Compound & Space group & Method & Remark & Enthalpy of formation [eV per atom] & measured \\
\hline
Sr2ZrSnO6 & P4/m & DFT (PBE) & - & -2.77 & - \\
Hf5VC4 & P-3m1 & DFT (PBE) & doubtful: it includes the strain energy of another functional's geometry & -0.61 & - \\
Sr2RuNbO6 & P4/mmm & MACE-MPA-0 (machine-learned potential) & - & -2.48 & - \\
NbWMo2 & Fm-3m & PET-MAD-S 1.6 (machine-learned potential) & - & -0.09 & - \\
PbGeO4 & Cmmm & SevenNet-l3i5+D3(BJ) (machine-learned potential) & - & -1.21 & - \\
HgPdSi2 & Cmcm & PET-OMat-S (machine-learned potential) & - & 0.01 & - \\
Pb3HfTi2O9 & Cmmm & DFT (PBEsol) & - & -2.47 & - \\
AgInTe2 & P4/mmm & DFT (PBEsol) & - & -0.15 & AgInTe2 (I-42d): formation enthalpy = -115 kJ/mol (at 298 K, by electromotive force measurements) \\
MgV2O5 & Cmcm & PBE+U & - & -2.64 & - \\
Cd4HgTe5 & R3m & revPBE & - & -0.42 & - \\
HfPdTe4 & P2/m & r2SCAN+rVV10 & - & -0.56 & - \\
HfWCN & P3m1 & DFT (PBEsol) & - & -0.80 & - \\
MoSn2 & P6222 & PET-MAD-S 1.6 (machine-learned potential) & - & 0.22 & - \\
titania & P3121 & SevenNet-l3i5 (machine-learned potential) & - & -3.01 & TiO2 (phase not stated): formation enthalpy = -944.7 kJ/mol (298 K) \\
LiBiTe2 & R3m & PET-MAD-S 1.6 (machine-learned potential) & - & -0.45 & - \\
Ba2SiNbS6 & P-3m1 & DFT (PBEsol) & - & -1.37 & - \\
Nb2CSb MAX phase & P63/mmc & DFT (PBEsol) & - & -0.50 & - \\
Li2HgGa2As & P3m1 & PET-OMAD-S (machine-learned potential) & - & -0.29 & - \\
PbSnCdTe3 & I4mm & DFT (PBEsol) & - & -0.29 & - \\
SnGeCO & P3m1 & DFT (PBE) & - & 0.10 & - \\
ScMn6GaGe5 & P-6m2 & DFT (PBE) & - & -0.29 & - \\
PtCo3Sn2Si2 & Pm & DFT-LDA & doubtful: it includes the strain energy of another functional's geometry & -0.31 & - \\
Na2Ga2Se3Te & P3m1 & rev-vdW-DF2 & - & -0.20 & - \\
SnCuO2 & P4mm & DFT-LDA & doubtful: it includes the strain energy of another functional's geometry & -1.07 & - \\